Computed values

At the GGA-PBE level, a neutral Mo vacancy (site 1 of 2) in δ-MoN (space group P63mc) (32-atom cell) shows a N(E) within ~0.4 eV of EF of 0.428 states/eV per atom. According to GGA-PBE, a neutral As vacancy (VAs) in PdAs2 (space group Pa-3, cubic) (cell size N_atoms = 24) has a N(E) within ~0.4 eV of EF of 0.289 states/eV per atom. At the GGA-PBEsol level, MgAg2La (space group Fm-3m, cubic) shows a B0 of 64 GPa. At the PBE+D3(BJ) level, a neutral S vacancy (next to 3 Zr) in ZrMoS4 (space group P-6m2) (24-atom cell, from the pure elements) shows a formation energy of 2.63 eV. According to GGA-PBE, the (001) surface of PdSi (space group P213) (9.8 Å film) has a surface energy σ of 0.59 J/m². At the r²SCAN level, NiSn4 (space group Ccce) (remark: doubtful: this method may have relaxed the cell to another structure than the given one) shows an E_f of 0.00 eV/atom. At the GGA-PBEsol level, Ag substituting for Cu in CoPtCu (space group P3m1) (11.1% Ag) shows a N(E) within ~0.4 eV of EF of 0.985 states/eV per atom, a spin polarization ratio near the Fermi energy of -62.71 %, a total spin moment ms of the cell of 17.29 μ_B and a maximum local spin moment of 1.753 μ_B. According to r²SCAN, Ti3Mo3C2N4 (space group P3m1, trigonal) has a lattice constant a of 2.928 Å and a c lattice constant of 16.33 Å. At the r²SCAN level, the (100) face of stishovite (SiO2) (d_slab = 14.8 Å) shows an electron affinity χ of 3.67 eV. Experiment gives SiO2 (phase not stated) an electron affinity of 0.9 eV. At the r²SCAN+rVV10 level, Sb substituting for Bi (site 1 of 2) in Bi3Se4 (space group R-3m) (1 in 12) (remark: doubtful) shows a N(E) within ~0.4 eV of EF of 0.331 states/eV per atom. According to optB88-vdW, NiNbO4(001) surface (space group P2/c, monoclinic) (d_slab = 7.5 Å) (remark: doubtful: it includes the strain energy of another functional's geometry) has a surface energy σ of 1.39 J/m². According to GLLB-SC, a nanosheet of HfNCl (space group Pmmn, orthorhombic) (2-layer slab) has a me* of 0.47 m_0. At the LDA level, rutile TiO2(110) surface (space group P42/mnm, tetragonal) (d_slab = 6.4 Å) shows a VBM depth below vacuum of 7.79 eV. Experimentally, the (110) surface of TiO2 (P42/mnm) has an ionisation energy of 8.2 eV ((110) face). At the LDA level, a neutral O vacancy in rutile GeO2 (space group P42/mnm) (24-atom cell) shows an average outward displacement of the defect's nearest neighbors of -0.059 Å and a greatest distance moved by any host atom of 0.107 Å. At the non-SCC DFTB+LJ (tight binding) level, rhombohedral BN shows a calculated smallest valence-to-conduction band gap at the same k-point of 3.946 eV. As measured, BN (hexagonal (layered), P63/mmc) has a smallest direct gap of 6.42 eV (film, 300 K, photocurrent excitation spectroscopy). According to HSE06, InGaAlAs3(11-20) surface (space group P3m1, trigonal) (d_slab = 6.2 Å) has a VBM depth below vacuum of 5.54 eV. According to GGA-PBE, a neutral Zn antisite on the Mg site (ZnMg) (site 1 of 3) in Mg5ZnO6 (space group C2/m, monoclinic) (cell size N_atoms = 24) has an average outward displacement of the defect's nearest neighbors of 0.030 Å and a greatest distance moved by any host atom of 0.032 Å. At the LDA level, Li3Cl2I(100) surface (space group I4/mmm, tetragonal) (d_slab = 3.9 Å) shows a surface energy σ of 0.22 J/m². According to optB88-vdW, ordered W0.6Mo0.4(010) surface (space group Fmmm, orthorhombic) (d_slab = 8.9 Å) has a N(E) within ~0.2 eV of EF of 0.845 states/eV per atom. According to GGA-PBEsol, HfMn5As4 (space group Cm, monoclinic) has a theoretical density of 8.634 g/cm3, a mean nearest-neighbor separation of 2.443 Å, a lattice constant a of 12.73 Å, a b of 3.488 Å, a c lattice constant of 8.780 Å and an angle β between the conventional lattice vectors a and c of 132.0 deg. At the EAM (force field) level, Co3Fe (space group Pm-3m, cubic) shows a shear modulus (VRH average) of 49.98 GPa, a Young's modulus (Voigt–Reuss–Hill average) of 135.8 GPa, an elastic stiffness c11 of 184.0 GPa, an elastic stiffness c12 of 148.9 GPa, an elastic stiffness c44 of 97.30 GPa and a Poisson's ratio (Hill) of 0.359. At the HSE03 level, the (100) surface of alpha-cristobalite-like CO2 (space group P41212) (10.2 Å film) shows an electron affinity χ of 3.69 eV. At the MACE-MPA-0 (machine-learned potential) level, C54 TiSi2(010) surface (d_slab = 10.2 Å) shows a surface energy σ of 2.00 J/m². At the optB88-vdW level, a nanosheet of ordered AlSe0.5S0.5 (space group R3m, rhombohedral) (2-layer slab) shows a calculated smallest valence-to-conduction band gap at the same k-point of 2.615 eV. According to r²SCAN+D3(BJ), a slab cut parallel to the (0001) plane of K (about 8 Å thick, with rubidium in place of the outermost potassium) has a N(E) within ~0.2 eV of EF of 0.718 states/eV per atom. At the PET-MAD-S 1.6 (machine-learned potential) level, InGaBAs3(11-20) surface (space group P3m1, trigonal) (d_slab = 3.9 Å) shows a surface energy σ of 0.32 J/m². According to LDA, ordered Ga0.8Al0.2P (space group R3m, rhombohedral) has a calculated smallest valence-to-conduction band gap at the same k-point of 1.742 eV. According to PET-MAD-S 1.6+D3(BJ) (machine-learned potential), NaYF4(11-20) surface (space group R-3m, rhombohedral) (d_slab = 5.7 Å) has a surface energy σ of 0.78 J/m². At the PET-OMAD-S (machine-learned potential) level, Hf substituting for Na in NaPd3O4 (space group Pm-3n) (1 in 4) shows a ΔE_sub of -6.00 eV. At the HSEsol level, VNbO4 (space group I-4m2, tetragonal) shows a total magnetic moment per atom of 0.33 μB per atom. According to PBE+D3(BJ), a nanosheet of NbSSe (space group Pm, monoclinic) (1-layer-thick film) has a calculated Eg of 0.00 eV. At the r²SCAN+rVV10 level, Ta substituting for W in RuWO5 (space group Pmma) (1 in 4) shows a N(E) within ~0.4 eV of EF of 0.185 states/eV per atom.